First-principles data

At the RPBE level, Ge substituting for In in CuInF₄ (space group C2/m) (1 in every 5 substituted) (remark: doubtful: it includes the strain energy of another functional's geometry) shows a substitution energy E_sub of 0.46 eV.
According to MACE-MPA-0+D3(BJ) (machine-learned potential), a neutral Se vacancy in rock-salt BaSe (space group Fm-3m) (32-atom cell, Ba-rich) has a formation enthalpy of 0.08 eV.
At the DFT-PBEsol level, Zr substituting for Nb (site 1 of 4) in TaNb₄N₅ (space group Amm2) (12.5% Zr doping) shows an a of 2.862 Å, a b-axis lattice constant of 2.947 Å, a unit cell dimension c of 25.54 Å, a mean dopant-site bond length (CN = 6) of 2.258 Å and a relative change in mean atomic volume of 1.159 %.
At the r²SCAN+D3(BJ) level, a free-standing 2D crystal of In₄Se₃S (space group Cm) (1 monolayer) (remark: doubtful) shows a hole effective mass mh* harmonically averaged over directions of 3.016 m_e.
According to PW91, the (001) facet of beta-antimony tetroxide (11.8-Å-thick slab) has a work function φ of 5.12 eV.
At the DFT-PBEsol level, the (010) facet of Cd₅SeTe₄ (space group R3m) (6.9-Å-thick slab) shows an E_vac − E_VBM of 5.36 eV.
According to DFT-PBE, the (10-10) facet of B₆N₃AsP₂ (space group P31m) (4.3-Å-thick slab) (remark: doubtful: it includes the strain energy of another functional's geometry) has a surface energy σ of 0.24 J m-2.
At the DFT-r2SCAN level, NbTaS3Se (space group Pm) (remark: doubtful: it includes the strain energy of another functional's geometry) shows a heat of formation of -1.12 eV per atom.
At the DFT-r2SCAN level, the (001) facet of B1 silver chloride (16.3-Å-thick slab) shows a surface energy σ of 0.23 J m-2.
According to PBE+D3, Ag substituting for Ge in alpha-PbO2-type GeO2 (space group Pbcn) (12.5% Ag) has a net μ_spin per cell of 1 μ_B and a highest spin magnetic moment among all atomic sites of 0.338 μ_B.
At the DFT-PBEsol level, Ga substituting for Cu in CoRuCuAl (space group I-4m2) (1 in every 8 substituted) shows an average DOS within approximately ±0.4 eV of the Fermi level of 0.999 states/eV per atom, a spin polarization around the Fermi energy of -23.03 % and a highest spin magnetic moment among all atomic sites of 1.256 μ_B.
At the DFT (LDA) level, a neutral F interstitial defect in CdZnO₂ (space group P3m1) (relative to the pure elements, supercell of 36 atoms) (remark: doubtful: it includes the strain energy of another functional's geometry) shows a formation enthalpy of -1.61 eV.
According to optB88-vdW, a neutral Au-on-K antisite defect in KAuF₄ (potassium tetrafluoroaurate) (space group I4/mcm) (relative to the pure elements, supercell of 24 atoms) (remark: doubtful: it includes the strain energy of another functional's geometry) has a formation enthalpy of 6.28 eV.
At the DFT (LDA) level, the (111) facet of Nb (niobium) (6.7-Å-thick slab) (remark: doubtful: it includes the strain energy of another functional's geometry) shows a surface energy σ of 2.68 J m-2. When Nb (Im-3m) is measured, the mean surface energy is 2.1 J/m² (high temperature, near melting point).
At the DFT-PBE level, Hf2SnSiO8 (space group I-4m2) shows a calculated largest gap near EF of 3.679 eV and a calculated energy gap between occupied and unoccupied states of 3.679 eV.
At the PBE+D3(BJ) level, Bi₂Sb₂SeTe₅ (space group Pm) shows an average volume per atom of 31.8 Å³ per atom.
At the DFT-PBE level, BaCu₂Ga (space group R-3m) shows an average DOS within approximately ±0.4 eV of the Fermi level of 0.541 states/eV per atom.
At the DFT-PBEsol level, W substituting for Mo in MoN (space group Amm2) (under -3% of biaxial strain in the (10-10) plane, 6.25% W) shows an average DOS within approximately ±0.4 eV of the Fermi level of 0.512 states/eV per atom.
According to HSE06@PBE, MoSeTe (space group R3m) has a calculated VBM–CBM gap of 0.94 eV.
At the DFT-r2SCAN level, the (010) facet of IrNiGe₂ (space group P2₁/m) (3.6-Å-thick slab) (remark: doubtful: it includes the strain energy of another functional's geometry) shows a surface energy σ of 1.23 J m-2.
At the HSEsol level, SrCaTi₂O₆ (space group I-42m) shows a calculated largest gap near EF of 3.684 eV and a calculated energy gap between occupied and unoccupied states of 3.684 eV.
According to DFT-PBEsol, the (110) facet of Fe₃Sn (space group Fm-3m) (4.2-Å-thick slab) has an average DOS within approximately ±0.2 eV of the Fermi level of 0.905 states/eV per atom, a spin polarization around the Fermi energy of -29.16 % and a highest spin magnetic moment among all atomic sites of 2.434 μ_B.
At the AM05 level, the (010) facet of MoGeO₄ (space group Cmmm) (13.4-Å-thick slab) (remark: not the ground state) shows a magnetic moment per atom of 0.17 μ_B/atom.
According to DFT-PBE, phenacite-type germanium nitride has an average volume per atom of 12.7 Å³ per atom.
At the PBE+D3(BJ) level, a neutral H interstitial defect in TeSe₅ (space group P1) (36-atom supercell, Te-rich conditions) shows a formation enthalpy of 0.98 eV.
According to PET-OMat-S (machine-learned potential), the (11-20) facet of SnSiGe₂ (space group R3m) (slab thickness 4.2 Å, H-passivated) has a surface formation energy with respect to the bulk and H₂ molecules of 0.175 J m-2.
According to r²SCAN+D4, AuZn (space group R-3m) has an average volume per atom of 15.5 Å³ per atom. Experimentally, AuZn (Pm-3m) has a volume of 15.58 Å³/atom (diffraction).
According to optB88-vdW, the (101) facet of SrNi₂Ge₂ (space group I4/mmm) (11.5-Å-thick slab) has a work function φ of 4.50 eV.
At the PET-OMat-S (machine-learned potential) level, a neutral Ti-on-W antisite defect in Ti₃WC₂ (space group Ima2) (relative to the pure elements, supercell of 24 atoms) shows a formation enthalpy of -0.65 eV.
According to r²SCAN+rVV10, a neutral vacant Al site in AlSb (aluminum antimonide) (space group I-4m2) (54-atom supercell at +1.6% (001) epitaxial strain) (remark: doubtful: the moment doesn't fit the electron count, so bands are partly filled on this k-mesh) has a net μ_spin per cell of 0.752 μ_B and a highest spin magnetic moment among all atomic sites of 0.056 μ_B.
According to MACE-MPA-0 (machine-learned potential), CdCuAl₄O₈ (space group F-43m) has an average volume per atom of 10.3 Å³ per atom.
At the PET-OMAD-S (machine-learned potential) level, a neutral Sn vacancy in Sn2CSi5 (space group Cmm2) (32-atom cell, from the pure elements) shows a formation enthalpy of 1.63 eV.